First-principles data

Q: What does PET-OMat-S (machine-learned potential) give for the (101̄0) face of Ni₂Co₃Ir [P3̄m1] (film thickness 6.6 Å)?
A: The surface energy γ is 2.29 J/m^2.

Q: What does LDA give for SnHgMn₂ [Pmmm]?
A: The electronic density of states near the Fermi level (within about 0.4 eV) is 0.731 states/eV per atom and the highest spin magnetic moment among all atomic sites is 3.538 μ_B.

Task: estimate the PBE0 result for N at the O position (3-fold site) in M'-type yttrium tantalate (N doping level: 6.25%).
Answer: calculated highest occupied to lowest unoccupied eigenvalue gap 3.101 eV, total spin magnetic moment of the cell 1 μ_B and highest spin magnetic moment among all atomic sites 0.597 μ_B

Q: What does LDA give for an isolated sheet of iron selenide (FeSe) [P4/nmm] (layer count 1) (remark: doubtful)?
A: The electronic density of states near the Fermi level (within about 0.2 eV) is 0.707 states/eV per atom.

Q: What does r²SCAN give for an isolated sheet of Ta₂PdS₃Se₃ [Cm] (N = 2 layers) (remark: doubtful)?
A: The work function is 5.36 eV.

Task: estimate the PBE+D3(BJ) result for the (112̄0) face of ordered Cd₀.₅Zn₀.₅Te [P3m1] (film thickness 6.8 Å).
Answer: CBM depth below vacuum 3.61 eV

Experimentally, Ga0.6Al0.4Sb (alloy, F-43m) has a band gap of 1.16 eV (300 K, cast ingot, p-type 8.6e17 to 2.8e18 cm-3, optical).
Task: estimate the GGA-PBE result for the (112̄0) face of ordered Ga₀.₆Al₀.₄Sb [R3m] (film thickness 8.8 Å).
Answer: calculated band gap 0.72 eV

Task: estimate the r²SCAN result for ellisite (Tl₃AsS₃).
Answer: E_f -0.40 eV per atom

Q: What does r²SCAN give for TaNb₄C₄N [Amm2] (remark: doubtful: it includes the strain energy of another functional's geometry)?
A: The Nb₄TaN₅–Nb₄TaC₅ mixing energy (Amm2 endmembers as reference) is -9.605 meV atom⁻¹.

Q: What does mBJ give for BiNaO₂ [I4₁/amd]?
A: The reciprocal of the direction-averaged inverse hole effective mass is 0.280 mₑ.

Task: estimate the GGA-PBEsol result for the (010) face of FeB-type titanium monosilicide [Pnma] (film thickness 7.2 Å).
Answer: work function 4.01 eV

Q: What does PET-OMAD-S (machine-learned potential) give for the (101̄0) face of AlMg [R3̄m] (film thickness 9.6 Å)?
A: The surface energy γ is 0.76 J/m^2.

Q: What does LDA give for the (001) surface of MgZnO2 [I41/amd] (10.6 Å film)?
A: The CBM depth below vacuum is 3.22 eV.

As measured, bulk AlSb (phase not stated) has a band gap of 1.6 eV (indirect, conduction minimum at X).
Q: What does HSE06@PBE give for the (101̄0) face of wurtzite aluminum antimonide (film thickness 15.2 Å)?
A: The calculated band gap is 1.54 eV.

Q: What does r²SCAN give for a (0001) film of ReFe3 (about 10 Å thick ({0001} on the underlying hexagonal axes), with Ir for the outermost Fe) (remark: doubtful)?
A: The work function is 5.37 eV.

Q: What does LDA give for the (100) surface of LaPd2Sb2 [P4/nmm] (6.9 Å film)?
A: The average nearest-neighbor distance is 2.716 Å, the film thickness t from the outermost nuclear positions is 5.246 Å and the closest atom–atom distance is 2.525 Å.

Q: What does PET-OMat-S (machine-learned potential) give for Fe2CoPd [P4/mmm]?
A: The lowest q = 0 optical phonon frequency ν_opt (minus sign if imaginary) is 111.1 cm^-1.

Task: estimate the RPBE result for RbCdCl3 [Pm-3m].
Answer: me* 0.26 mₑ

In the lab, TiO2 (P42/mnm) shows an ionisation energy of 7.36 eV (single crystal, (001) face, photoelectron spectroscopy).
Q: What does GGA-PBE give for the (100) surface of rutile TiO2 [P42/mnm] (9.2 Å film)?
A: The ionisation energy is 7.68 eV.

Q: What does HSE06@PBE give for antifluorite sodium telluride?
A: The calculated band gap is 2.74 eV.

Task: estimate the LAK result for a neutral Ta vacancy in TaSiC₂ [R3m] (28 atoms per supercell, pure elements as reference) (remark: doubtful: it includes the strain energy of another functional's geometry).
Answer: defect formation energy 2.82 eV

Q: What does SevenNet-0 (machine-learned potential) give for the neutral O interstitial in willemite-II silicon nitride (28-atom host supercell, N-rich regime)?
A: The defect formation energy is 2.42 eV.

Task: estimate the GGA-PBE result for the (010) face of ordered Mg₁.₅Zn₀.₅In [P6̄2m] (film thickness 9.9 Å) (remark: doubtful).
Answer: electronic density of states near the Fermi level (within about 0.2 eV) 0.352 states/eV per atom

Task: estimate the HSEsol result for TaLaBa₂O₆ [Pm].
Answer: calculated largest gap near EF 4.291 eV and calculated highest occupied to lowest unoccupied eigenvalue gap 4.291 eV

Task: estimate the r²SCAN result for a neutral Ta vacancy (site 2 of 3) in Al₂Ta₃TiC₂ [P3m1] (32 atoms per supercell, pure elements as reference) (remark: doubtful).
Answer: defect formation energy 3.72 eV

Q: What does r2SCAN+D4 give for an isolated sheet of lithium hydroxide (LiOH) [P4/nmm] (N = 2 layers)?
A: The CBM depth below vacuum is 0.62 eV.

Q: What does LDA give for the (100) face of MnP-type nickel germanide (film thickness 10.5 Å)?
A: The average nearest-neighbor distance is 2.315 Å, the film thickness t from the outermost nuclear positions is 9.705 Å and the closest atom–atom distance is 2.279 Å.

Task: estimate the MACE-MPA-0 (machine-learned potential) result for Li2TaNbS6 [R3].
Answer: E_f -0.91 eV per atom

In experiments on LiH (Fm-3m), the formation enthalpy is -90.8 kJ/mol, or -0.471 eV/atom (rock-salt, 298 K).
Q: What does rSCAN give for LiH [Fm-3m]?
A: The E_f is -0.47 eV per atom.

Task: estimate the revPBE result for Al2SbAs [P-4m2] (remark: doubtful: it includes the strain energy of another functional's geometry).
Answer: AlSb–AlAs mixing energy (F4̄3m endmembers as reference) 34.89 meV atom⁻¹

Q: What does GGA-PBE give for the (112̄0) face of InScO₃ [R3c] (film thickness 10.8 Å) (remark: doubtful: it includes the strain energy of another functional's geometry)?
A: The surface energy γ is 1.25 J/m^2.

Q: What does GGA-PBEsol give for the (001) surface of Ru2Si [Pnma] (11.1 Å film)?
A: The work function is 4.70 eV.